Computed values

Crystal & Space group & System & Theory & Remark & Result & observed \\
\hline
W3Mo5N8 & P-6m2 & P substituting for N (site 4 of 4), 4.17% P & DFT-r2SCAN & - & density of states within about 0.4 eV of the Fermi energy 0.388 states/eV per atom & - \\
3C-silver(110) surface & - & 7.1 Å thick & revPBE & - & calculated band gap 0.0 eV & bulk Ag (Fm-3m): band gap = 0 eV (a metal, no gap) \\
SnGeSi$_{2}$O$_{8}$ & #1 & - & rigid-ion Morse (force field) & - & volume 17 Å³ per atom & - \\
GaInO3 & R-3 & (0001) surface, 9.4 Å film & MACE-MPA-0+D3(BJ) (machine-learned potential) & - & E$_{surf}$ 1.5 J/m2 & - \\
Ni$_{4}$HfAs$_{2}$(001) surface & #136 & 5.6 Å thick & revPBE & - & electron work function 4.2 eV & - \\
Sn$_{2}$Ti$_{3}$Sb$_{2}$(001) surface & #12 & 10.7 Å thick & DFT-PBEsol & - & E$_{surf}$ 0.7 J/m2 & - \\
PbO & P4/nmm & sheet, 2 layers & DFT (LDA) & - & valence band maximum below the vacuum level 4.7 eV & - \\
ordered In$_{0.75}$Ga$_{0.25}$As & #8 & - & PET-OMAD-S (machine-learned potential) & - & volume 27 Å³ per atom & - \\
Al$_{5}$Cu$_{2}$Rh$_{5}$Ti$_{2}$ & #99 & - & DFT-PBEsol & - & length of lattice vector a 2.944 angstrom; cell length c 21.69 angstrom; mass density 7.706 g/cm3; average nearest-neighbour interatomic distance 2.572 angstrom; mean Ti–neighbor distance (14 nearest neighbors) 2.818 angstrom & - \\
Zr3N4 & I41/amd & neutral Cu interstitial, 28-atom cell, N-rich & RPBE & doubtful: it includes the strain energy of another functional's geometry & ΔE$_{f}$ 2.8 eV & - \\
ordered Ge$_{0.5}$Si$_{0.5}$O$_{2}$(010) surface & #65 & 12.3 Å thick & DFT (LDA) & doubtful: it includes the strain energy of another functional's geometry & E$_{surf}$ 1.5 J/m2 & - \\
Te$_{2}$Se(100) surface & #5 & 14.4 Å thick & LDA+SOC & - & electron affinity (EA) 4.4 eV & - \\
Cd$_{2}$RbCsF$_{6}$ & #225 & - & DFT-PBE & - & Debye temperature from elastic constants 273.3 K & - \\
B20 cobalt monogermanide(001) surface & - & 9.1 Å thick & DFT-PBE & - & calculated band gap 0.0 eV & bulk CoGe (P213): band gap = 0 eV (metallic, no gap) \\
Pb$_{2}$Mg & #187 & - & DFT-PBEsol & - & calculated band gap 0.0 eV & - \\
Si$_{2}$CGe & #25 & - & DFT (LDA) & - & density of states within about 0.4 eV of the Fermi energy 0.119 states/eV per atom & - \\
Cu$_{2}$SrSb$_{2}$ & #129 & neutral Cu$_{Sb}$ center (4-fold site), 30-atom simulation cell, with respect to the elemental phases & PBE+D3(BJ) & doubtful: it includes the strain energy of another functional's geometry & ΔE$_{f}$ 0.5 eV & - \\
zinc-blende boron phosphide(110) surface & - & 6.4 Å thick & DFT-PBE & - & valence band maximum below the vacuum level 5.8 eV & - \\
CuAl & #194 & Au$_{Cu}$ center, 5.56% Au doping & DFT-r2SCAN & - & length of lattice vector a 2.754 angstrom; cell length c 8.167 angstrom; mean dopant-site bond length (CN = 12) 2.724 angstrom; per-atom volume change ΔV/V$_{0}$ 1.579 % & - \\
ordered Si$_{0.5}$Ge$_{0.375}$Sn$_{0.125}$ & #156 & - & DFT-r2SCAN & - & length of lattice vector a 3.986 angstrom; cell length c 13.18 angstrom & - \\
Ga$_{2}$Pt$_{5}$Pd & #139 & - & MACE-MPA-0 (machine-learned potential) & - & Debye temperature from elastic constants 260.6 K & - \\
GaBP2 & P3m1 & (11-20) surface, 7.0 Å film & HSE06@PBE & - & calculated band gap 1.7 eV & - \\
GaInNAs(11$\bar{2}$0) surface & #156 & 7.4 Å thick & DFT-PBE & - & average nearest-neighbour interatomic distance 2.170 angstrom; slab thickness between the outermost nuclei 6.954 angstrom; shortest interatomic contact 1.924 angstrom & - \\
GaCuI$_{3}$Br & #8 & - & PBE+D3(BJ) & - & volume 29 Å³ per atom & - \\
VSe$_{2}$ (vanadium diselenide) & #164 & - & PBE+D3(BJ) & - & length of lattice vector a 3.303 angstrom; cell length c 5.977 angstrom & a = 3.361, c = 6.101 Å (X-ray diffraction) \\
FeKSe$_{2}$ & #5 & - & DFT-PBEsol & - & maximum local spin moment 2.625 Bohr magnetons & FeKSe2 (C2/c): ordered moment = 3 μB (for Fe, moment perpendicular to chain) \\
Al$_{2}$GaP$_{3}$(100) surface & #119 & 7.7 Å thick & DFT-r2SCAN & - & calculated band gap 1.6 eV & - \\
GeSi$_{5}$C$_{6}$ & #156 & neutral Vac$_{Si}$ center (site 3 of 5), 48-atom simulation cell, with respect to the elemental phases & MS2 & doubtful: it includes the strain energy of another functional's geometry & ΔE$_{f}$ 6.9 eV & - \\
KI (potassium iodide) & #225 & (001) facet, 10.5 Å thick & DFT (LDA) & doubtful: it includes the strain energy of another functional's geometry & E$_{surf}$ 0.1 J/m2 & surface energy = 0.139 J/m² ((001) face, extrapolated to 0 K, cleavage or contact angle) \\
Zr$_{2}$HfSe$_{6}$ & #164 & Sc$_{Zr}$ center, substitution level 1/8 & PBE+D3(BJ) & - & length of lattice vector a 3.734 angstrom; cell length c 17.93 angstrom; mean dopant-site bond length (CN = 6) 2.678 angstrom; per-atom volume change ΔV/V$_{0}$ -1.151 % & - \\
GaSb (gallium antimonide) & #119 & - & LDA (VWN) & - & density of states within about 0.2 eV of the Fermi energy 0.397 states/eV per atom; Fermi-surface average of v$_{F}$ 11.79 10⁵ m/s & - \\
Ge3Si3N8 & P-6 & neutral N vacancy (next to 3 Ge), 28-atom cell, from the pure elements & MACE-MPA-0 (machine-learned potential) & - & ΔE$_{f}$ 2.3 eV & - \\